Calculated properties

## MgMn3NiO8 in R-3m, No. 166
PBE+U results
lattice constant a: 5.876 Å
lattice constant c: 14.64 Å

## HfP4W2Zr in Pmm2, No. 25, (010) in-plane biaxial strain of -1.5%
r2SCAN meta-GGA results
lattice constant a: 3.223 Å
lattice constant b: 3.445 Å
lattice constant c: 11.44 Å
density: 9.956 g/cm³
mean distance to the nearest neighbour: 2.490 Å
shortest distance from W to its first shell of neighbours: 2.424 Å

## CdSiN2 in R3m, at 16 GPa
DFT (PBE) results
lattice constant a: 3.047 Å
lattice constant c: 17.01 Å
density: 6.139 g/cm³
mean distance to the nearest neighbour: 1.806 Å
shortest distance from N to its first shell of neighbours: 1.609 Å
longest distance from N to its first shell of neighbours: 1.871 Å

## HfNi4Si4Sr in C2/m, No. 12, (010) in-plane biaxial strain of -1.5%
DFT (PBEsol) results
lattice constant a: 10.10 Å
lattice constant b: 3.940 Å
lattice constant c: 7.702 Å
density: 7.171 g/cm³
mean distance to the nearest neighbour: 2.371 Å
shortest distance from Hf to its first shell of neighbours: 2.920 Å

## MgS2Sn in P4mm, No. 99, under 1 GPa
rev-vdW-DF2 results
lattice constant a: 4.884 Å
lattice constant c: 3.927 Å
density: 3.672 g/cm³
mean distance to the nearest neighbour: 2.545 Å
mean distance from the Mg site to its 4 nearest neighbours: 2.462 Å

## Al2HfO6Sr in P4/mmm, No. 123, under 6 GPa
DFT (PBE) results
lattice constant a: 3.683 Å
lattice constant c: 7.380 Å
density: 6.901 g/cm³
mean distance to the nearest neighbour: 1.980 Å
shortest distance from Hf to its first shell of neighbours: 2.442 Å
longest distance from Hf to its first shell of neighbours: 2.604 Å

## In2GaAlP4 in R3m, +2.4% uniaxial strain along [11-20]
DFT (PBE) results
lattice constant a: 4.052 Å
lattice constant c: 39.63 Å
density: 3.920 g/cm³
mean distance to the nearest neighbour: 2.431 Å
shortest distance from In to its first shell of neighbours: 2.529 Å
longest distance from In to its first shell of neighbours: 2.583 Å

## CuRuTaTi in F-43m, No. 216, under 6 GPa
DFT (PBE) results
lattice constant a: 6.184 Å
density: 11.05 g/cm³
mean distance to the nearest neighbour: 2.678 Å
shortest distance from Cu to its first shell of neighbours: 2.678 Å
longest distance from Cu to its first shell of neighbours: 2.678 Å
change in volume: -2.883 %

## fct CoPt, spin-restricted
DFT (PBE) results
lattice constant a: 2.682 Å
lattice constant c: 3.629 Å
density: 16.16 g/cm³
mean distance to the nearest neighbour: 2.625 Å
measured: CoPt (P4/mmm): a = 2.691, c = 3.684 Å (diffraction); CoPt (phase not stated): density = 15.7 g/cm³ (X-ray density)

## Er2GdGe3Os in Cmcm, No. 63
PBE+U results
lattice constant a: 4.178 Å
lattice constant b: 10.45 Å
lattice constant c: 13.39 Å

## ordered Hf0.25Zr0.75O2 in Amm2, No. 38, (010) in-plane biaxial strain of -1.5%
DFT (PBEsol) results
lattice constant a: 3.525 Å
lattice constant b: 7.241 Å
lattice constant c: 10.18 Å
density: 7.419 g/cm³
mean distance to the nearest neighbour: 2.071 Å
shortest distance from Zr to its first shell of neighbours: 2.067 Å

## HgPbTe2 in R3m, No. 160, (0001) in-plane biaxial strain of +2.4%
r2SCAN+D3(BJ) results
lattice constant a: 4.676 Å
lattice constant c: 24.84 Å
density: 7.021 g/cm³
mean distance to the nearest neighbour: 2.918 Å
shortest distance from Hg to its first shell of neighbours: 2.770 Å
longest distance from Hg to its first shell of neighbours: 3.083 Å

## GaAl2BAs4 in Cm
r2SCAN meta-GGA results
lattice constant a: 14.30 Å
lattice constant b: 3.843 Å
lattice constant c: 6.697 Å
density: 4.403 g/cm³
mean distance to the nearest neighbour: 2.280 Å
β of the conventional cell: 117.1 °

## Eu3Ir4Sn4 in I-43m
PBE+U results
lattice constant a: 8.145 Å

## Ba3O9TaTi2 in P4/mmm, No. 123
DFT (PBE) results
lattice constant a: 4.066 Å
lattice constant c: 12.29 Å
density: 6.803 g/cm³
mean distance to the nearest neighbour: 2.172 Å
shortest distance from Ti to its first shell of neighbours: 1.972 Å
longest distance from Ti to its first shell of neighbours: 2.172 Å

## ordered Ge0.25Si0.75 in P3m1, No. 156
r2SCAN meta-GGA results
lattice constant a: 3.866 Å
lattice constant c: 12.79 Å
density: 3.149 g/cm³
mean distance to the nearest neighbour: 2.371 Å

## Au7EuLa in R-3m, No. 166
PBE+U results
lattice constant a: 5.784 Å
lattice constant c: 41.33 Å

## LuAgV4O12 in P-1
DFT (PBEsol) results
lattice constant a: 5.565 Å
lattice constant b: 7.095 Å
lattice constant c: 7.154 Å
density: 4.278 g/cm³
mean distance to the nearest neighbour: 1.761 Å
shortest distance from O to its first shell of neighbours: 1.617 Å

## dhcp Pd
DFT (PBE) results
lattice constant a: 2.779 Å
lattice constant c: 9.169 Å
density: 11.53 g/cm³
mean distance to the nearest neighbour: 2.779 Å
shortest distance from Pd to its first shell of neighbours: 2.779 Å
longest distance from Pd to its first shell of neighbours: 2.798 Å
measured: Pd (Fm-3m): density = 12 g/cm³ (near STP)

## 2H-CuAlO2 in P63/mmc, -1% biaxial strain in the (0001) plane
DFT (PBEsol) results
lattice constant a: 2.821 Å
lattice constant c: 11.32 Å
density: 5.214 g/cm³
mean distance to the nearest neighbour: 1.867 Å
shortest distance from Cu to its first shell of neighbours: 1.856 Å
longest distance from Cu to its first shell of neighbours: 1.856 Å
measured: unstrained CuAlO2 (P63/mmc): a = 2.858, c = 11.293 Å (diffraction); unstrained CuAlO2 (delafossite, R-3m): density = 5.06 g/cm³

## HfO6Sr2Zr in P4/mmm, No. 123
DFT (PBE) results
lattice constant a: 4.156 Å
lattice constant c: 8.315 Å
density: 6.253 g/cm³
mean distance to the nearest neighbour: 2.245 Å

## O3ScY in R-3c, No. 167, under 2.5 GPa
DFT (PBE) results
lattice constant a: 5.725 Å
lattice constant c: 14.81 Å
density: 4.308 g/cm³
mean distance to the nearest neighbour: 2.023 Å
shortest distance from O to its first shell of neighbours: 1.967 Å
longest distance from O to its first shell of neighbours: 1.967 Å
measured: O3ScY (perovskite, Pnma) at ambient pressure: density = 4.931 g/cm³ (from unit-cell volume)

## TaVCrC in P-3m1
DFT-LDA results
lattice constant a: 2.940 Å
lattice constant c: 12.57 Å
density: 10.45 g/cm³
mean distance to the nearest neighbour: 2.192 Å
shortest distance from Ta to its first shell of neighbours: 2.154 Å
longest distance from Ta to its first shell of neighbours: 2.154 Å

## Fe2LaP2 in I4/mmm, No. 139, (001) in-plane biaxial strain of -1.6%
DFT (PBE) results
lattice constant a: 3.756 Å
lattice constant c: 11.16 Å
density: 6.591 g/cm³
mean distance to the nearest neighbour: 2.378 Å
shortest distance from La to its first shell of neighbours: 3.136 Å
longest distance from La to its first shell of neighbours: 3.364 Å
measured: unstrained Fe2LaP2 (I4/mmm): a = 3.838, c = 11.006 Å (295 K)